DFT results

| formula | space group | observed | theory | V/N [Å³/atom] |
|---|---|---|---|---|
| ZrTi<sub>3</sub>Rh<sub>6</sub> | P2<sub>1</sub>/m, monoclinic | - | r2SCAN | 15.0 |
| La<sub>2</sub>Pr<sub>2</sub>O<sub>4</sub>Se<sub>3</sub> | Amm2, orthorhombic | - | r2SCAN | 20.9 |
| Na<sub>4</sub>AgPd<sub>3</sub>O<sub>8</sub> | C2/m, monoclinic | - | r2SCAN | 11.9 |
| YAgCr<sub>2</sub>O<sub>8</sub> | I-4m2, tetragonal | - | r2SCAN | 13.3 |
| Ca3Pd4Ga2 | C2/m | - | r2SCAN | 21.0 |
| GdI | R-3m | - | r2SCAN+rVV10 | 36.0 |
| Cs4RbI5 | I4/mmm | - | r2SCAN+rVV10 | 55.1 |
| NaCl-type PaC | - | - | r2SCAN | 16.4 |
| Cs<sub>4</sub>P<sub>3</sub> | Cmcm, orthorhombic | - | r2SCAN+rVV10 | 36.5 |
| Pd<sub>12</sub>Sn<sub>3</sub>Te | P4/mmm, tetragonal | - | r2SCAN | 16.2 |
| Cs<sub>2</sub>Np<sub>2</sub>PuTe<sub>6</sub> | C2/m, monoclinic | - | r2SCAN+rVV10 | 42.9 |
| ZrPt<sub>5</sub>Sb | P4/mmm, tetragonal | - | r2SCAN | 17.7 |
| C<sub>13</sub>H<sub>15</sub>IO<sub>4</sub> | P1, triclinic | - | r2SCAN+rVV10 | 9.4 |
| V<sub>3</sub>Ir<sub>2</sub>Pt<sub>3</sub> | Immm, orthorhombic | - | r2SCAN | 14.3 |
| CuCl5 | P2/m | - | r2SCAN+rVV10 | 23.4 |
| YB<sub>2</sub>C | P4<sub>2</sub>/mbc, tetragonal | - | r2SCAN | 10.8 |
| Ba<sub>4</sub>SrIn<sub>5</sub> | P4/mmm, tetragonal | - | r2SCAN | 38.2 |
| Cs2TlAgCl6 | Fm-3m | - | r2SCAN+rVV10 | 29.1 |
| Pd3CrO6 | Cmmm | - | r2SCAN | 11.0 |
| CaPd<sub>5</sub>Ge<sub>2</sub> | Immm, orthorhombic | - | r2SCAN | 17.3 |
| RhP<sub>3</sub>O<sub>9</sub> | P-1, triclinic | - | r2SCAN | 13.8 |
| BaPu(PO<sub>4</sub>)<sub>2</sub> | C2/m, monoclinic | - | r2SCAN | 15.3 |
| B<sub>6</sub>H<sub>10</sub> | Cmc2<sub>1</sub>, orthorhombic | B6H10 (P21/c): volume 9.07 Å³/atom (diffraction) | r2SCAN+rVV10 | 8.8 |
| SrIrCl6 | C2/m | - | r2SCAN+rVV10 | 24.8 |